Calculated properties

Q: What does SevenNet-l3i5 (machine-learned potential) give for tetragonal K$_2$GeBr$_6$ (space group I4/m, #87) (on the lattice of K2GeCl6)?
A: The elastic stiffness c44 is 7.66 GPa and the Poisson's ratio from the Hill-averaged bulk and shear moduli is 0.405.

Q: What does PBEsol give for γ-TaNO (+2.25% shear strain between [100] and [010])?
A: The calculated band gap is 2.19 eV.
Measurements on unstrained TaNO (C2/m) find a band gap of 2.03 eV (powder, optical).

Q: What does MS1 give for monoclinic C$_3$H$_6$MoN$_2$O$_6$ (space group P2$_1$/m, #11) (remark: doubtful: it includes the strain energy of another functional's geometry)?
A: The formation energy is -0.56 eV/atom.

Q: What does r²SCAN+rVV10 give for monoclinic Ge$_4$Se$_3$Te (space group Pm, #6)?
A: The minimum first-shell distance around Se is 2.537 Å and the longest Se bond length in the first coordination shell is 2.585 Å.